Within DFT-PBEsol, cubic NaCaBr3 [Pm-3m, cubic] is found to have an electron effective mass m* of 0.41 m0.
tetragonal InScAl2N4 [P-42m, tetragonal] was studied in DFT-PBEsol (remark: doubtful), where its harmonic average of the effective mass of holes over crystal directions equals 1.660 m0.
Within PET-OMat-S (machine-learned potential), rhombohedral ordered Al0.5In1.5O3 [R3, rhombohedral] (-1.6% biaxial strain in the (0001) plane) is found to have an energy relative to the unstrained structure of 6.873 meV atom⁻¹ and a mean in-plane stress σ∥ (positive = tensile) of -5.659 GPa.
monoclinic PdNi3Ge2Si2 [Pm, monoclinic] (-3% uniaxial strain along [100], other dimensions held) was studied in PET-OMat-S (machine-learned potential), where its energy relative to the unstrained structure equals 8.751 meV atom⁻¹ and its longitudinal stress in uniaxial tension (+) or compression (−) equals -6.931 GPa.
Within revPBE, a two-dimensional crystal of ordered Hg0.5Zn0.5Cl2 (+0.75% uniaxial strain in its plane, at right angles to a shortest lattice vector) is found to have a CBM depth below vacuum of 4.95 eV.
trigonal GaAl2P3 [P3m1, trigonal] was studied in DFT-PBEsol (remark: without LO-TO splitting), where its highest Γ-point phonon frequency equals 441 1/cm.
lanarkite (Pb2SO5) was studied in DFT-PBE, where its cell volume per atom equals 16.7 Å^3/atom. Measurements on it find a volume of 15.39 Å³/atom (diffraction).
Within PBE+SOC, trigonal InBPAs [P3m1, trigonal] is found to have a density of electronic states g(E) within roughly 0.4 eV on either side of the Fermi level of 0.377 states/eV per atom.
monoclinic AlIn5As6 [Cm, monoclinic] (-2% uniaxial strain along [010]) was studied in DFT-PBEsol, where its cell volume per atom equals 26.9 Å^3/atom.
rhombohedral YAlO3 [R-3c, rhombohedral] (started as R3c) was studied in DFT-PBEsol, where its ΔHf equals -3.39 eV per atom. Experiment gives YAlO3 (perovskite, Pnma) a formation enthalpy of -1813.4 kJ/mol (298 K).
Within DFT (r2SCAN), YBiSc8Ga2N12 [C2/m] is found to have a theoretical bandgap energy of 0.00 eV.
Within DFT-PBE, Ga8As5Sb3 [Cm] (+1% uniaxial strain along [001]) is found to have an energy relative to the unstrained structure of 0.667 meV atom⁻¹ and a longitudinal stress in uniaxial tension (+) or compression (−) of 0.877 GPa.